Computed values

Task: estimate the PBEsol result for Ag2SbS3 (Imm2).
Answer: bulk modulus 40 GPa

Q: What does PBEsol give for In4AlAs2Bi3 (Imm2) (remark: doubtful; metallic, and in good metals electrons carry most of the heat; the lattice part leaves out scattering by electrons, so may be too high)?
A: The average lattice thermal conductivity at 300 K is 1.566 W m⁻¹ K⁻¹ and the κl,avg (300 K, no isotope scattering) is 1.566 W m⁻¹ K⁻¹.

Task: estimate the r²SCAN result for Rb2CaMgF6 (Fm-3m) (remark: doubtful).
Answer: directional harmonic mean hole mass ⟨1/mh*⟩⁻¹ 3.324 m_e

Measurements on SiO2 (P3121) find a volume of 12.58 Å³/atom (diffraction).
Q: What does LAK give for pyrite-type SiO2?
A: The average volume per atom is 7.4 Å³/atom.

Task: estimate the PBEsol result for CdLaZnIn2 (I-4m2).
Answer: average volume per atom 23.9 Å³/atom

Q: What does PBEsol give for Li3Ta2BiO9 (P-3m1)?
A: The computed minimum direct energy gap is 2.094 eV.

Task: estimate the PBEsol result for Rb2NaP (P6_3/mmc) ((0001) biaxial strain, ε∥ = +1.5%, ε⊥ = 0) (remark: without LO-TO splitting).
Answer: highest phonon wavenumber at q = 0 (without LO–TO splitting) 166 cm⁻¹

Task: estimate the r2SCAN+D3(BJ)-ATM result for YScSe2O6F2 (Pm) (remark: doubtful: it includes the strain energy of another functional's geometry).
Answer: heat of formation -2.52 eV atom⁻¹

Task: estimate the HSE06 result for SrRhSn (P4/nmm) (uniaxial strain ∥ [110]: +3%, transverse dimensions constant).
Answer: density of states within about 0.2 eV of the Fermi energy 0.670 states/eV per atom, strain energy 8.536 meV atom⁻¹ and tension-positive uniaxial stress 2.516 GPa

Q: What does r²SCAN give for HfMoGe (Pnma) (+0.5% uniaxial strain along [010]) (remark: without LO-TO splitting)?
A: The highest phonon wavenumber at q = 0 (without LO–TO splitting) is 308 cm⁻¹.

Task: estimate the HISS result for V3Cu2 (I4/mmm) (6 GPa).
Answer: computed band-gap energy 0.00 eV

Measurements on unstrained RuAl (Pm-3m) find a resistivity of 14.3 μΩ cm (polycrystal, 300 K, van der Pauw).
Task: estimate the PBEsol result for B2 RuAl (-0.5% biaxial strain parallel to (110)).
Answer: room-temperature resistivity 6.4 micro-ohm cm

Task: estimate the r²SCAN result for HfZnIn2 (P4/mmm).
Answer: lowest optical-branch frequency at the BZ center (negative for an imaginary mode) 104.8 cm⁻¹

Task: estimate the r²SCAN result for Ba3LaO4 (C2/m) (-4.5% biaxial strain parallel to (001)) (remark: without LO-TO splitting).
Answer: highest phonon wavenumber at q = 0 (without LO–TO splitting) 397 cm⁻¹

Q: What does r²SCAN give for KRbGa2F6 (P1)?
A: The average distance between K and its 8 nearest neighbours is 2.811 Å.

Task: estimate the PBEsol result for Mg4ZnS2Te2Se (Cm).
Answer: bulk modulus 48 GPa